Task: estimate the r2SCAN result for Y2Mo4O15 [P21/c].
Answer: atomic volume 15.9 Å^3/atom
As measured, it has a volume of 15.79 Å³/atom (293 K, diffraction).

Task: estimate the RPA result for FeB-type hafnium monosilicide [Pnma] (using the r²SCAN-relaxed structure).
Answer: heat of formation -0.74 eV atom⁻¹
As measured, it has a formation enthalpy of -34 kcal/mol, or -0.737 eV/atom (298 K, listed as formation energy).

Q: What does RPA give for HfAu2 [I4/mmm] (using the r²SCAN-relaxed structure)?
A: The heat of formation is -0.54 eV atom⁻¹.

Task: estimate the vdW-DF3-opt2 result for alpha-arsenic(III) telluride.
Answer: lattice parameter a 14.299 angstrom, b-axis length 4.071 angstrom, unit cell dimension c 9.851 angstrom and lattice parameter β 96.30 degrees
Measurements on As2Te3 (C2/m) find a = 14.4 Å (300 K, on the paper's own axes).

Q: What does optB86b-vdW give for chromium(III) oxide chloride (CrOCl) [Pmmn]?
A: The bulk modulus is 44 GPa.
Experiment gives it a bulk modulus of 29 GPa (orthorhombic FeOCl-type layered ambient phase, single crystal, single-crystal x-ray diffraction in diamond anvil cell).

Task: estimate the r2SCAN-L result for CaZn2P2 [P-3m1].
Answer: heat of formation -0.80 eV atom⁻¹

Q: What does mBJ give for Li2SO4·H2O [P21] (on the r2SCAN structure)?
A: The theoretical smallest valence-to-conduction band separation at the same k-point is 9.34 eV.

Q: What does PBEsol, at 300 K with vibrations, on the crystal relaxed again in that give for diamond-cubic Ge [Fd-3m]?
A: The atomic volume is 23.0 Å^3/atom.
Experiment gives it a volume of 22.64 Å³/atom (298 K, diffraction).

Task: estimate the PBE0 result for 1T-vanadium dichloride.
Answer: lattice parameter a 3.605 angstrom and unit cell dimension c 6.755 angstrom
Measurements on it find a = 3.601, c = 5.835 Å (CdI2 type).

Task: estimate the PBEsol+U result for lawrencite (iron(II) chloride) (remark: on the crystal relaxed again in that, with a U of 3.5 eV on Fe; relaxed again into space group R-3m).
Answer: static k value 6.0

Q: What does vdW-DF-cx give for CdMoTeO6 [P-421m]?
A: The lattice parameter a is 5.276 angstrom and the unit cell dimension c is 8.998 angstrom.
Experimentally, CdMoTeO6 (P-421m) has a = 5.286 Å (tetragonal).

Task: estimate the r2SCAN+D3 result for Re2P [Pnma].
Answer: heat of formation -0.35 eV atom⁻¹

Task: estimate the PBE0 result for tetradymite-type Sb2Te2Se [R-3m].
Answer: heat of formation -0.17 eV atom⁻¹

Task: estimate the HSEsol result for spinel cadmium thioindate.
Answer: theoretical smallest valence-to-conduction band separation at the same k-point 2.43 eV
In experiments on CdIn2S4 (Fd-3m), the smallest direct gap is 2.5 eV (300 K, reflectivity).

Task: estimate the BLYP result for triclinic copper(II) tungstate.
Answer: atomic volume 12.9 Å^3/atom
In experiments on CuWO4 (P-1), the volume is 11.02 Å³/atom (diffraction).

Task: estimate the r2SCAN0 result for iron(III) selenite (Fe2(SeO3)3) [P63/m].
Answer: theoretical band gap 5.04 eV

Q: What does LAK give for CsInTe2 [C2/c] (using the r2SCAN-rVV10 relaxed structure)?
A: The theoretical smallest valence-to-conduction band separation at the same k-point is 2.13 eV.

Q: What does BLYP give for melilite-type distrontium magnesium disilicate?
A: The heat of formation is -3.12 eV atom⁻¹.
In the lab, Sr2MgSi2O7 (P-421m) shows a formation enthalpy of -921.74 kcal/mol (298 K).

Task: estimate the QSGW with the vertex result for AsI3 [R-3] (on the r2SCAN+rVV10 structure).
Answer: theoretical smallest valence-to-conduction band separation at the same k-point 3.24 eV

Task: estimate the LDA result for rock salt calcium monoselenide.
Answer: lattice parameter a 5.792 angstrom
As measured, CaSe (Fm-3m) has a = 5.924 Å.

Q: What does optB86b-vdW give for Cs2SnP2Se6 [P21/c]?
A: The atomic volume is 32.5 Å^3/atom.
In experiments on Cs2SnP2Se6 (P21/c), the volume is 32.97 Å³/atom (293 K, diffraction).

Task: estimate the PBE result for Heusler Co2TiSn [Fm-3m].
Answer: spin moment per Co atom 1.07 μB and spin moment per Ti atom 0.04 μB
As measured, Co2TiSn (Fm-3m) has an ordered moment of 1.03 μB (for Co, Moment per Co).

Q: What does LAK give for AgPd(IO3)3 [P-1]?
A: The heat of formation is -0.44 eV atom⁻¹.

Q: What does optB88-vdW give for D019 Sc3In?
A: The lattice parameter a is 6.362 angstrom and the unit cell dimension c is 5.192 angstrom.
Experimentally, Sc3In (P63/mmc) has a = 6.421, c = 5.183 Å (diffraction).

Task: estimate the PBE result for kotoite-type trimagnesium diborate.
Answer: heat of formation -2.64 eV atom⁻¹

Task: estimate the revPBE result for monoclinic lanthanum orthophosphate.
Answer: theoretical band gap 4.38 eV
Measurements on it find a band gap of 8.7 eV.

Task: estimate the LDA result for cubic FeV2O4.
Answer: bulk modulus 215 GPa

Q: What does rev-vdW-DF2 give for cubic Laves phase lanthanum dialuminide [Fd-3m]?
A: The lattice parameter a is 8.104 angstrom.
In experiments on LaAl2 (Fd-3m), a = 8.18 Å (C15 (Cu2Mg type), diffraction).

Q: What does vdW-DF3-opt2 give for CoCO3 [R-3c]?
A: The atomic volume is 9.2 Å^3/atom.
When CoCO3 (R-3c) is measured, the volume is 9.39 Å³/atom (diffraction).

Q: What does r2SCAN+D3 give for EuIG (Eu3Fe5O12) [Ia-3d]?
A: The bulk modulus is 156 GPa.
As measured, it has a bulk modulus of 155 GPa (garnet, single crystal, 298 K, from single-crystal stiffnesses).

Task: estimate the BLYP result for gadolinium lithium fluoride (LiGdF4) [I41/a] (remark: in its own antiferromagnetic order).
Answer: magnetization M 0.00 μB/atom

Q: What does rVV10 give for B2 ScRu [Pm-3m]?
A: The heat of formation is -0.55 eV atom⁻¹.
Experimentally, it has a formation enthalpy of -89 kJ/mol (give or take 0.023, by direct synthesis calorimetry).